{"compound": "AgCaF3", "space_group": "Pnma, #62", "method": "r2SCAN", "hole mass along the a-axis [m₀]": 5.1, "hole effective mass along the c axis [m₀]": 9.3}
{"compound": "Ruddlesden–Popper SnCs2I2Cl2", "space_group": "I4/mmm, #139", "method": "r2SCAN+rVV10", "occupied I 5p band centre relative to the VBM [eV]": -2.10, "Cl 3p orbital occupancy per atom": 5.6, "occupied Cl 3p band centre relative to the VBM [eV]": -3.82}
{"compound": "C18H42O2OsP2", "space_group": "P-1, #2", "method": "r2SCAN+rVV10", "dNN(H–C) [Å]": 1.09, "dNN(Os–O) [Å]": 1.74, "dNN(C–P) [Å]": 1.85}
{"compound": "IrGe4", "space_group": "Ccce, #68", "method": "r2SCAN", "ρ × λ (worst axis) [×10⁻¹⁶ Ω m²]": 45.0}
{"compound": "ZnScRhO4", "space_group": "Imma", "method": "r2SCAN", "bulk modulus divided by modulus of rigidity": 2.99, "longitudinal sound velocity [km/s]": 6.69, "S-wave velocity VS [km/s]": 3.22, "vm [km/s]": 3.62, "T_Debye [K]": 480, "κL,min [W/mK]": 1.4}
{"compound": "Zn3CoY4", "space_group": "P4/mmm, #123", "method": "r2SCAN", "mean atoms-in-molecules (AIM) charge on Y [e]": 1.46, "mean atoms-in-molecules (AIM) charge on Co [e]": -1.59, "mean atoms-in-molecules (AIM) charge on Zn [e]": -1.42}
{"compound": "Hg3InAsSCl4", "space_group": "P63mc", "method": "r2SCAN+rVV10", "As quadrupolar coupling constant CQ (absolute value) [MHz]": 34.3, "As NQR frequency ν_NQR (highest line) [MHz]": 17.2, "principal component of the electric field gradient at the sulfur site [×10²¹ V/m²]": -5.91, "ηQ(S)": 0.00, "S quadrupolar coupling constant CQ (absolute value) [MHz]": 9.92, "S NQR frequency ν_NQR (highest line) [MHz]": 4.96}
{"compound": "K6Co3Br14", "space_group": "P3", "method": "r2SCAN+U+rVV10", "K 3p orbital occupancy per atom": 6.0, "K 3p-band center vs. EF (occupied states) [eV]": -11.95, "Co 3d orbital occupancy per atom": 7.3, "Co 3d-band center vs. EF (occupied states) [eV]": -3.31, "Br 4p orbital occupancy per atom": 5.6, "Br 4p-band center vs. EF (occupied states) [eV]": -1.39}
{"compound": "Ti2Pd4Zn3", "space_group": "C2/m", "method": "r2SCAN", "spectral reflectance R(λ) at 450 nm [%]": 51, "spectral reflectance R(λ) at 550 nm [%]": 53, "spectral reflectance R(λ) at 633 nm [%]": 54, "spectral reflectance R(λ) at 650 nm [%]": 54}
{"compound": "Pb2Ba5I2", "space_group": "Cmce, #64", "method": "r2SCAN+rVV10", "dNN(Ba–Pb) [Å]": 3.42, "dNN(Ba–I) [Å]": 3.56}
{"compound": "Pd3Ca2", "space_group": "Immm, #71", "method": "r2SCAN", "average QTAIM atomic volume of Ca [Å^3]": 14.1, "average QTAIM atomic volume of Pd [Å^3]": 25.5}
{"compound": "Yb2Cs2SbP", "space_group": "P4mm, #99", "method": "r2SCAN+rVV10", "ε2^inter(0.5 eV)": 2.7, "ε2^inter(0.75 eV)": 5.5, "ε2^inter(1 eV)": 7.6, "ε2^inter(1.25 eV)": 3.2, "ε2^inter(1.5 eV)": 2.6, "ε2^inter(2 eV)": 1.3}
{"compound": "Ba5As2O2", "space_group": "Ima2, #46", "method": "HSE06", "calculated bandgap [eV]": 1.7}
{"compound": "VLiK2As2", "space_group": "Ibam, #72", "method": "r2SCAN", "site-averaged V spin moment (incl. induced contributions) [Bohr magnetons]": 2}
{"compound": "Cu9Mg2Dy", "space_group": "P6_3/mmc, #194", "method": "r2SCAN", "Dy 5d PDOS at EF (states/eV/Dy atom)": 0.91, "Cu 3d PDOS at EF (states/eV/Cu atom)": 0.10}
{"compound": "Na5US5", "space_group": "C2/m", "method": "r2SCAN", "mean atomic volume [Å3/atom]": 24}
{"compound": "Ti6NSe2", "space_group": "C2/m", "method": "r2SCAN", "elastic modulus c46 [GPa]": 4.7}
{"compound": "TaO2", "space_group": "I4_1/a, #88", "method": "GW (G0W0@r2SCAN)", "calculated bandgap [eV]": 0.9, "experiment": "TaO2 (P42/mnm): band gap = 0.3 eV (film, spectroscopic ellipsometry)"}
{"compound": "MnZr6Se2", "space_group": "P-62m, #189", "method": "r2SCAN", "ρ × λ (worst axis) [×10⁻¹⁶ Ω m²]": 40.9, "spin polarization P of the electric current [%]": 37}
{"compound": "AlFeCoO4", "space_group": "P4_1, #76", "method": "r2SCAN+U", "energy separation between the spin-up and spin-down valence band maxima [eV]": 0.02, "energy separation between the spin-up and spin-down conduction band minima [eV]": 1.94}
{"compound": "PbFe(BO3)2", "space_group": "R-3", "method": "r2SCAN+U", "E_f [eV per atom]": -2.0}
{"compound": "Nb2SrS4", "space_group": "Pbcm, #57", "method": "r2SCAN", "E_f [eV per atom]": -1.7}
{"compound": "C6H10BaNiO11", "space_group": "Cc, #9", "method": "r2SCAN+U+rVV10", "dNN(H–O) [Å]": 0.98, "dNN(H–C) [Å]": 1.09, "dNN(C–O) [Å]": 1.25, "dNN(Ni–O) [Å]": 2.00, "dNN(Ba–O) [Å]": 2.71}
{"compound": "Zn2Pt", "space_group": "Pnma, #62", "method": "r2SCAN", "Pt 5d orbital occupancy per atom": 9.4, "Pt 5d-band center vs. EF (occupied states) [eV]": -3.67, "Zn 3d orbital occupancy per atom": 10, "Zn 3d-band center vs. EF (occupied states) [eV]": -7.72}
{"compound": "AlRh3Mg2", "space_group": "Cmmm, #65", "method": "r2SCAN", "hyperbolic bandwidth [eV]": 0.00, "mean interband ε″ (800–2500 nm)": 19}
{"compound": "CrGeIrO6", "space_group": "P4_2nm, #102", "method": "r2SCAN+U", "basal-plane hole effective mass [m₀]": 0.92, "hole effective mass along the c axis [m₀]": 6.9}
{"compound": "AgRhMg5", "space_group": "P4/mmm, #123", "method": "r2SCAN", "Re εr at 633 nm wavelength": -12, "optical dielectric constant (imaginary part, 633 nm)": 11}
{"compound": "Al5Pt3La2", "space_group": "Ibam, #72", "method": "r2SCAN", "ε2^inter(3 eV)": 12, "ε2^inter(5 eV)": 9.2}
{"compound": "CuICl", "space_group": "P-1, #2", "method": "r2SCAN+rVV10", "dNN(Cu–Cl) [Å]": 2.29, "dNN(Cu–I) [Å]": 2.59}
{"compound": "Pd4S", "space_group": "P-42_1c, #114", "method": "r2SCAN", "E_f [eV per atom]": -0.2, "experiment": "formation enthalpy = -69.036 kJ/mol, or -0.1431 eV/atom (298 K)"}
{"compound": "Na3AmBr6", "space_group": "R3", "method": "r2SCAN+rVV10 shifted to the HSE06 gap", "calculated E_onset − Eg [eV]": 0.05, "absorption threshold for vertical transitions at α = 10 μm⁻¹ [eV]": 3.73, "direct absorption coefficient at 589 nm [per μm]": 0.00, "theoretical maximum power conversion efficiency of a 0.5 μm thick solar cell from direct absorption [%]": 4.8}
{"compound": "IrCuIn4", "space_group": "P4/mmm", "method": "r2SCAN", "ε2^inter(0.5 eV)": 52, "ε2^inter(0.75 eV)": 45, "ε2^inter(1 eV)": 36, "ε2^inter(1.25 eV)": 18, "ε2^inter(1.5 eV)": 13, "ε2^inter(2 eV)": 11}